## Mg2ZnCdHf2O8 (space group Imm2)
HSE06 results
average volume per atom: 12.3 Å³ per atom

## K2CoF2Br2 (space group C2/m, no. 12)
PBEsol results
average volume per atom: 22.0 Å³ per atom

## Nb2Si (space group I4/mcm, no. 140)
r2SCAN results
bulk modulus B: 201 GPa

## Al2CS (space group P-4m2)
PBEsol results
elastic constant C13: 82.48 GPa
elastic constant C33: 188.3 GPa
elastic constant C44: 83.38 GPa
isotropic Poisson ratio (VRH): 0.262
longitudinal sound velocity v_l (polycrystalline): 8.789 km/s
polycrystalline shear wave velocity: 4.994 km/s

## HfGeO4 (space group I41/a), +1.2% biaxial strain in the (001) plane
r2SCAN results
E_strain: 4.585 meV atom⁻¹
mean in-plane stress σ_∥ (positive = tensile): 5.830 GPa

## Rb2ZrF4Cl2 (space group C2/m), on the lattice of Rb2TiF4Cl2
DD-RSH-CAM results
calculated electronic band gap: 9.38 eV

## In2NP (space group R3m, no. 160)
r2SCAN results
unit cell dimension a: 3.839 angstrom
length of lattice vector c: 19.17 angstrom
density ρ: 5.593 g/cm³
mean NN distance: 2.274 angstrom

## Zr2N2O (space group I4/mmm, no. 139)
vdW-DF3-opt1 results
calculated electronic band gap: 1.58 eV

## TaPd6Al (space group P4/mmm, no. 123)
EAM (force field) results
average volume per atom: 15.4 Å³ per atom

## PdTl2Cl6 (space group Fm-3m, no. 225)
PBEsol+DMFT results
largest paramagnetic-state d-shell local moment at long times: 0.030 μB
maximum instantaneous local moment of a d shell: 1.067 μB

## IrCu2Al4 (space group Cmmm, no. 65)
PET-OMAD-S (machine-learned potential) results
remark: without LO-TO splitting
highest Γ-point phonon frequency: 390 cm-1

## Sb2B3P4As (space group R3m, no. 160)
r2SCAN results
remark: without LO-TO splitting
highest Γ-point phonon frequency: 737 cm-1

## CaTiO3 (space group R-3, no. 148)
r2SCAN results
remark: without LO-TO splitting
highest Γ-point phonon frequency: 704 cm-1

## chalcostibite CuSbS2
HSE06 results
unit cell dimension a: 6.066 angstrom
unit-cell edge length b: 3.806 angstrom
length of lattice vector c: 14.58 angstrom
density ρ: 4.921 g/cm³
mean NN distance: 2.350 angstrom
distance from sulfur to the closest atom in its first coordination shell: 2.318 angstrom
experimental value: a = 6.021, b = 3.802, c = 14.501 Å (orthorhombic chalcostibite, powder XRD, on the paper's own axes), density = 4.95 g/cm³ (chalcostibite)

## HfW3S6Te2 (space group P3m1)
rVV10 results
DOS near E_F (about ±0.4 eV): 0.191 states/eV per atom
G_VRH: 28.59 GPa
Young's modulus (Voigt–Reuss–Hill average): 72.41 GPa
elastic constant C11: 166.0 GPa
elastic constant C12: 48.97 GPa
elastic constant C13: 12.85 GPa

## Ge3SeS5 (space group P3m1, no. 156)
SG4 results
remark: doubtful: it includes the strain energy of another functional's geometry
formation energy: -0.24 eV per atom

## Mg2Cd2HgS5 (space group Imm2, no. 44)
PBEsol results
minimum optical phonon frequency ω_min at the Γ point (imaginary modes negative): 29.44 cm-1
mean electronic dielectric constant ε_∞: 5.754
long-wavelength refractive index n_∞ averaged over polarisation directions: 2.399

## Cd2BN2Cl (space group C2/c, no. 15)
PBEsol0 results
calculated electronic band gap: 3.29 eV

## HfTi2C2N (space group P3m1, no. 156)
PBEsol results
remark: without LO-TO splitting
highest Γ-point phonon frequency: 683 cm-1

## HfMoS2Te2 (space group P-3m1)
rVV10+SOC results
remark: doubtful
DOS near E_F (about ±0.2 eV): 0.825 states/eV per atom
max. atomic spin moment m_s: 0.007 μB

## RbLi2InBrCl5 (space group P1, no. 1)
r2SCAN results
density ρ: 2.728 g/cm³
mean NN distance: 2.607 angstrom
unit cell dimension a: 6.473 angstrom
unit-cell edge length b: 6.483 angstrom
length of lattice vector c: 8.536 angstrom
mean separation ⟨d⟩ between chlorine and its 3 closest neighbors: 2.564 angstrom

## hexagonal BN
r2SCAN50 results
calculated electronic band gap: 8.58 eV
experimental value: band gap = 6.1 eV (h-BN)

## ZnTe (space group P6422), +1.5% uniaxial strain along [0001]
Stillinger-Weber (force field) results
remark: doubtful: it relaxed to a cell whose proportions differ from the given one's by over 8%
E_strain: 1.094 meV atom⁻¹
applied uniaxial stress (σ > 0 for tension): 0.943 GPa

## ZrScInAl (space group I4/mmm)
WC results
DOS near E_F (about ±0.4 eV): 0.814 states/eV per atom

## Ga2C (space group P63/mmc)
RPA@r2SCAN results
formation energy: 0.39 eV per atom

## Mo6GeSi2 (space group P-62m, no. 189)
TM results
DOS near E_F (about ±0.2 eV): 0.569 states/eV per atom

## RhCu2Al (space group P4mm)
r2SCAN+rVV10 results
in-plane ρ_0 × λ (⊥ c): 10.91 10⁻¹⁶ Ω m²
ρλ product along [001]: 21.66 10⁻¹⁶ Ω m²

## Cu2Sc2SO3 (space group Cm)
optB86b-vdW results
remark: doubtful: it includes the strain energy of another functional's geometry
formation energy: -2.21 eV per atom

## AtCl3 (space group Cmc21), +3.6% shear strain between [100] and [001]
rVV10 results
remark: doubtful: it relaxed to a cell whose proportions differ from the given one's by over 8%
calculated electronic band gap: 1.09 eV

## SnSSe (space group P-3m1, no. 164)
r2SCAN+D3(BJ) results
minimum optical phonon frequency ω_min at the Γ point (imaginary modes negative): 24.46 cm-1

## SnP2 (space group Pa-3, no. 205)
PET-OMAD-S (machine-learned potential) results
formation energy: -0.04 eV per atom

## Bi2S2BrCl (space group Pmm2, no. 25)
r2SCAN+D3(BJ) results
largest normal-mode wavenumber at the simulation cell's Brillouin-zone center: 287.7 cm-1